Computed values

| Formula | Space group | System | Theory | Remark | Result | experimental value |
|---|---|---|---|---|---|---|
| zinc-blende Si0.5Ge0.5 | - | (001)-plane biaxial strain: +1.5% | GLLB-SC | doubtful: the result may have an error that comes from the set-up or the analysis | electron effective mass 0.29 electron masses | - |
| trigonal Au5PdSn6 | #164 | - | SevenNet-0 (machine-learned potential) | - | volume 23.4 Å³ per atom | - |
| tetragonal BaPbSn2Se6 | #123 | - | PBEsol | - | density 6.087 g/cm³; mean distance to the nearest neighbour 2.826 Å; lattice constant a 5.211 Å; lattice constant c 10.61 Å; mean distance from the Se site to its 2 nearest neighbours 2.658 Å | - |
| cubic V (vanadium) | #229 | - | r2SCAN | - | density of states within about 0.2 eV of the Fermi level 1.655 states/eV per atom; mean Fermi velocity 4.145 10⁵ m/s; shear modulus (Hill average) 29.82 GPa; Young's modulus (Hill average) 85.09 GPa; elastic constant C11 280.9 GPa; elastic constant C12 150.4 GPa | shear modulus = 48.1 GPa (ultrasonic), Young's modulus = 131 GPa (bcc, average), C11 = 228.7 GPa (cubic, single crystal, 300 K), C12 = 118.7 GPa (single crystal, 298 K, adiabatic) |
| WMoCo6 | P-6m2 | - | WC | - | magnetic moment 0.15 μB per atom | - |
| HfZrS4 | - | sheet, +2% biaxial strain in its plane | PBE | - | computed band gap 1.23 eV | - |
| monoclinic ordered CoPtSi0.5Ge0.5 | #6 | - | BLYP | - | density of states within about 0.4 eV of the Fermi level 0.674 states/eV per atom; spin polarisation near the Fermi level -32.14 %; largest spin moment on one atom 0.819 μB | - |
| orthorhombic ordered Mg0.75Hg0.25S0.5Se0.5 | #25 | - | PET-OMat-S (machine-learned potential) | - | bulk modulus 48 GPa | - |
| rhombohedral MgAl | #166 | - | LDA | - | density of states within about 0.2 eV of the Fermi level 0.411 states/eV per atom; mean Fermi velocity 11.66 10⁵ m/s | - |
| PbSe (lead selenide) | - | 2D sheet | HSE06@PBE | - | computed smallest direct gap 1.586 eV | - |
| orthorhombic TiTaGe2Si2 | #22 | (001) plane strained biaxially by +1.6%, remaining dimensions unchanged | LDA | - | computed band gap 0.00 eV | - |
| rhombohedral Ni3Fe | #166 | under uniaxial strain of -1.2% in the [0001] direction | PBE | - | density of states within about 0.2 eV of the Fermi level 1.188 states/eV per atom; mean Fermi velocity 2.745 10⁵ m/s; spin polarisation near the Fermi level -65.06 %; largest spin moment on one atom 2.439 μB | unstrained Ni3Fe (Cu3Au type, Pm-3m): ordered moment = 2.97 μB (for Fe, ordered, neutron diffraction) |
| orthorhombic AgLiMn2O4 | #25 | at the lattice parameters of NaLiMn2O4 | PBEsol | - | magnetic moment 1.00 μB per atom | - |
| δ-niobium nitride | - | - | PBEsol | - | bulk modulus 336 GPa | bulk modulus = 319 GPa (on a polycrystal) |
| orthorhombic YAgSTe | #25 | - | WC | - | volume 24.6 Å³ per atom | - |
| antiperovskite Ca3SbN | - | - | PET-OMat-S (machine-learned potential) | - | volume 23.1 Å³ per atom | volume = 22.87 Å³/atom (diffraction) |
| trigonal TaSn4S10 | #164 | under uniaxial strain of +0.8% in the [1-100] direction | LDA | - | density of states within about 0.4 eV of the Fermi level 0.175 states/eV per atom | - |
| hexagonal ordered Cs3OI0.5Cl0.5 | #187 | - | LDA | - | formation energy -1.52 eV per atom | - |
| hexagonal BaZrS3 (barium zirconium sulfide) | #194 | - | rSCAN | doubtful: it includes the strain energy of another functional's geometry | formation energy -2.05 eV per atom | - |
| trigonal Se (selenium) | #152 | (0001)-plane biaxial strain: -3% | LDA | - | energy relative to the unstrained cell 8.255 meV/atom; mean in-plane stress, positive in tension -1.735 GPa | - |
| ordered ReS1.5Se0.5 | - | 2D sheet | PBEsol | doubtful | work function 4.65 eV | - |
| MgZnO2 | Pmn21 | -3% uniaxial strain along [010], other dimensions held | revPBE+D3 | without LO-TO splitting | highest zone-center phonon 568 cm⁻¹ | - |
| monoclinic Ta3VO10 | #6 | under 5 GPa | r2SCAN | - | volume 13.1 Å³ per atom | - |
| monoclinic ordered ZnZr0.5Ti0.5O3 | #12 | (001)-plane biaxial strain: -2% | PET-OMat-S (machine-learned potential) | - | energy relative to the unstrained cell 7.049 meV/atom; mean in-plane stress, positive in tension -4.409 GPa | - |
| YCo5 | P6/mmm | -1.5% biaxial strain in the (0001) plane | SevenNet-l3i5 (machine-learned potential) | - | energy relative to the unstrained cell 4.131 meV/atom; mean in-plane stress, positive in tension -3.266 GPa | - |
| ScTaO4 | Cmmm | - | PBE | - | computed smallest direct gap 2.638 eV | - |
| Ga4Al2P5As | Cm | +2% biaxial strain in the (001) plane | RPBE | - | hole mass (harmonic mean over directions) 0.262 m_e; energy relative to the unstrained cell 7.365 meV/atom; mean in-plane stress, positive in tension 2.644 GPa | - |
| tetragonal ordered Hf0.5Zr0.5O2 | #115 | under 3 GPa | PBE | - | volume 11.2 Å³ per atom | - |
| In2ScAlN4 | Pm | - | PBEsol | - | bulk modulus 151 GPa | - |
| tetragonal LiAuSb | #129 | - | LDA | - | density of states within about 0.4 eV of the Fermi level 0.455 states/eV per atom; energy relative to the F-43m order 130.1 meV/atom | - |
| trigonal ordered In0.75Ga0.25Se0.75S0.25 | #156 | - | PBE+D3(BJ) | - | electron effective mass 0.10 electron masses | - |
| cristobalite-type boron phosphate | #82 | - | PBEsol | doubtful | hole mass (harmonic mean over directions) 3.685 m_e | - |